Simulation summary

crystal, space group, system, observed, method, remark, result
CsLiSnBr6, "P312, #149", -, -, PBEsol+D3(BJ), -, me* 0.71 m_e
Zr3Pt, Pm-3n, on the lattice of Ti3Pt, -, HSE06, -, density of states within about 0.2 eV of the Fermi energy 0.726 states/eV per atom
PbZnO2, Pnma, at 8 GPa, -, HSE06, -, V/N 13.8 Å3/atom
HfZrCSb, P-6m2, -, -, r2SCAN-L, -, density of states within about 0.2 eV of the Fermi energy 0.489 states/eV per atom
SnGe2SiTe8, "P-4, #81", -, -, optB88-vdW, doubtful: it relaxed to a cell whose proportions differ from the given one's by over 8%, V/N 36.0 Å3/atom
Ca2OTe, "P4/nmm, #129", -, -, r²SCAN, -, calculated Eg 2.29 eV
cesium hexachlorozirconate, "P-3m1, #164", uniaxially strained by +1.5% along [1-100], -, r²SCAN, -, softest optical mode frequency at q = 0 (negative if unstable) 42.99 cm⁻¹
SrNi2Cu3, "P6/mmm, #191", lattice parameters set to SrNi2Zn3 values, -, PBEsol, -, density of states within about 0.2 eV of the Fermi energy 0.710 states/eV per atom; largest atomic spin magnetic moment 0.000 μ_B; free-carrier plasma energy averaged over all directions 4.059 eV; in-plane Drude plasma frequency 3.981 eV; intraband plasma frequency ωp (E ∥ c) 4.209 eV; direction-averaged ρλ 14.05 10⁻¹⁶ Ω m²
Ag2B2Te3Se, C2, -, -, PBEsol, -, calculated Eg 0.88 eV
GePb2C2Sn, "P3m1, #156", -, -, r2SCAN-L, -, V/N 22.1 Å3/atom
Al3BN4, "P-43m, #215", pressure: 1.5 GPa, -, RS-DDH, -, calculated Eg 5.16 eV
Hf2TaC2, R-3m, -, -, PBEsol, -, calculated density 13.53 g cm⁻³; ⟨dNN⟩ 2.230 Å; unit-cell edge length a 3.210 Å; lattice parameter c 23.18 Å; mean Ta-site bond distance (CN = 6) 2.252 Å
MgZrN2, "R-3m, #166", -, -, HSE06, -, unit-cell edge length a 3.204 Å; lattice parameter c 15.34 Å; calculated density 5.243 g cm⁻³; ⟨dNN⟩ 2.230 Å; average nearest-neighbor distance around Zr (CN = 6) 2.212 Å
PtPdNi2Si2, "P3m1, #156", -, -, HSEsol, -, calculated Eg 0.00 eV
marcasite-type NiSe2, Pnnm, -, -, r²SCAN, -, calculated Eg 0.00 eV
Cs3RbO4, C2, -, -, PBEsol, -, longitudinal sound velocity vl (polycrystalline) 2.950 km s⁻¹; polycrystalline transverse sound velocity 1.358 km s⁻¹; θD from the mean sound velocity 157.2 K
Mo4SiCN2, Pmm2, -, -, rev-vdW-DF2, -, density of states within about 0.2 eV of the Fermi energy 0.408 states/eV per atom
stannite Cu2CdGeSe4, I-42m, -, -, PBEsol, -, E_form -0.31 eV per atom
2H-ScCuO2, -, -, "ScCuO2 (3-layer polytype, R-3m): optical gap = 3.88 eV (powder, UV-vis absorption spectra)", GLLB-SC, -, calculated Eg 4.45 eV
infinite-layer LaNiO2, -, "(100) biaxial strain, ε = -1%", -, r²SCAN, doubtful, softest optical mode frequency at q = 0 (negative if unstable) 92.61 cm⁻¹
Cs2K2ZnSb2, "R-3m, #166", -, -, PBEsol, -, E_form -0.41 eV per atom
Ni2CuAl, Fm-3m, -, -, MACE-MPA-0 (machine-learned potential), -, V/N 11.6 Å3/atom
Na2Pd3O4, "Immm, #71", -, -, HSE06, without LO-TO splitting, ω_max(Γ) 614 cm⁻¹
rock-salt gallium(II) telluride, -, -, -, optB88-vdW, -, density of states within about 0.2 eV of the Fermi energy 0.442 states/eV per atom; Fermi velocity averaged over the Fermi surface 10.42 10⁵ m/s
ordered Ba0.5Ca0.5Se, "P63/mmc, #194", -, -, N12, -, V/N 30.0 Å3/atom
Co3Cu, "P4/mmm, #123", -, -, r2SCAN+SOC, -, magnetization M 1.35 μB per atom
Na2ScSbS4, "P2/m, #10", -, -, r²SCAN, -, calculated Eg 1.61 eV
Mn2FeGe, "F-43m, #216", -, -, HSE06, doubtful; without LO-TO splitting, ω_max(Γ) 213 cm⁻¹
Ru2Ni, "P-62m, #189", -, -, vdW-DF2, -, V/N 13.9 Å3/atom
Ti2NbSn, "Fm-3m, #225", -, -, PET-OMat-S (machine-learned potential), -, V/N 18.0 Å3/atom
BaGe2, P-3m1, on the lattice of BaSi2, -, MACE-MPA-0 (machine-learned potential), without LO-TO splitting, ω_max(Γ) 216 cm⁻¹
CoPS4, "C2/m, #12", -, -, LMBJ, -, me* 1.45 m_e